Simulation summary

HfWO5 (C2); PET-OMat-S+D3(BJ) (machine-learned potential); V/N: 12.4 Å3/atom
Ge2SiC (Pmm2), +2% [010] uniaxial strain; WC; V/N: 16.4 Å3/atom
CsCl-type NiMn, -1.5% [111] uniaxial strain; MEAM (force field); V/N: 11.6 Å3/atom [experimental value: unstrained NiMn (Pm-3m): volume = 13.23 Å³/atom (diffraction)]
AgIn (P4/mmm), (100) in-plane biaxial strain of -0.5%; GGA-PBEsol; V/N: 19.8 Å3/atom
α-tin monoxide, (001) in-plane biaxial strain of +1.5%; optB88-vdW; V/N: 19.9 Å3/atom [experimental value: unstrained SnO (P4/nmm): volume = 17.48 Å³/atom (diffraction)]
Ti2W2IrCu3 (I4mm); GGA-PBE; V/N: 14.6 Å3/atom
ScInO3 (R-3c); SevenNet-0 (machine-learned potential); V/N: 12.8 Å3/atom
Cs2GeI6 (Fm-3m), -2.4% [110] uniaxial strain; GGA-PBEsol; V/N: 40.2 Å3/atom
Fe2Ni (Fd-3m); MACE-MPA-0 (machine-learned potential); V/N: 11.8 Å3/atom
CdHgSTe (Pmm2), -1% biaxial strain in the (001) plane; PET-MAD-S 1.6 (machine-learned potential); V/N: 30.1 Å3/atom
BaPbGe2O6 (P4/mmm); r2SCAN+rVV10; V/N: 11.6 Å3/atom
trigonal tellurium (P3121), +1% [1-100] uniaxial strain; PBE+D3(BJ); V/N: 32.2 Å3/atom [experimental value: unstrained Te (P3121): volume = 33.99 Å³/atom (diffraction)]
cobalt aluminide (P-6m2); EAM (force field) (remark: doubtful: it relaxed to a cell whose proportions differ from the given one's by over 8%); V/N: 13.5 Å3/atom
Mo4Te3 (R-3m); PET-OMAD-S (machine-learned potential); V/N: 19.0 Å3/atom
NiAs-type MoN (P63/mmc), -2% uniaxial strain along [1-100]; GGA-PBE; V/N: 9.9 Å3/atom [experimental value: unstrained MoN (P63mc): volume = 10.01 Å³/atom (diffraction)]
Co3Cu3Sn2 (Pmm2), +2.4% [100] uniaxial strain; GGA-PBEsol; V/N: 13.1 Å3/atom
ordered Hf0.5Zr0.5S2 (I-4m2), at 5 gigapascals; GGA-PBEsol; V/N: 20.8 Å3/atom
TiSiC2 (P3m1), +1% [0001] uniaxial strain; r²SCAN; V/N: 11.7 Å3/atom
Ba2SrTi3O9 (P4/mmm), -3% [100] uniaxial strain; rigid-ion Morse (force field); V/N: 12.5 Å3/atom
double perovskite MgLa2TiO6, -0.8% [100] uniaxial strain; CHGNet 0.3.0 (machine-learned potential); V/N: 12.5 Å3/atom [experimental value: unstrained MgLa2TiO6 (P21/c): volume = 12.10 Å³/atom (diffraction)]
gold(III) sulfide (Fdd2); SevenNet-l3i5 (machine-learned potential); V/N: 22.2 Å3/atom
14H-silicon carbide (P3m1), (0001) in-plane biaxial strain of -1.6%; Tersoff (force field); V/N: 9.8 Å3/atom [experimental value: unstrained SiC (P3m1): volume = 10.35 Å³/atom (diffraction)]
Ca3Ag3PAs2 (P-6); MACE-MPA-0 (machine-learned potential); V/N: 21.4 Å3/atom
Mg2Sb3AsO12 (Cmm2); SCAN; V/N: 10.7 Å3/atom
BaFe2P2 (I4/mmm); SevenNet-0 (machine-learned potential); V/N: 18.0 Å3/atom [experimental value: volume = 18.35 Å³/atom (diffraction)]
MgZnO2 (Cm), at 12 GPa; LDA; V/N: 10.8 Å3/atom
SnSi4Ge5 (R3m), -0.75% biaxial strain in the (0001) plane; GFN1-xTB (tight binding); V/N: 23.8 Å3/atom
rock-salt AlAs (Fm-3m); GFN1-xTB (tight binding); V/N: 16.5 Å3/atom [experimental value: AlAs (F-43m): volume = 22.67 Å³/atom (diffraction)]
Ru2CoNiSi8 (P2/m); r²SCAN; V/N: 13.8 Å3/atom
RbCuAl2O4 (P-6m2), at 9 gigapascals; PET-MAD-S 1.6 (machine-learned potential); V/N: 11.0 Å3/atom
IrCoNiSi6 (I4mm); MACE-MPA-0 (machine-learned potential); V/N: 14.0 Å3/atom
B2NSb (P-6m2); rev-vdW-DF2; V/N: 15.4 Å3/atom